Computed values

formula  symmetry  system  method  V/N [Å³ per atom]  lab value
Sc6SnTe10  R-3m  -  r2SCAN+D3(BJ)  30.2  -
Ca3Sc3Si2TaO14  P321  -  r²SCAN  13.1  -
C6H4BrNO3  P2_1/c  -  r2SCAN+D3(BJ)  11.8  volume = 12.58 Å³/atom (293 K, diffraction)
zinc-blende MgSe  -  -  r²SCAN  26.2  -
AlAuHf2  I4/mmm  -  MACE-MPA-0 (machine-learned potential)  18.8  -
Mo3NbS7Se  Cm  -  rVV10  19.2  -
SnSiO4  P321  -  PBEsol  19.4  -
Hg2Ba4AsP3  P1  Cm order with 31% unlike pairs  HSE06  31.4  -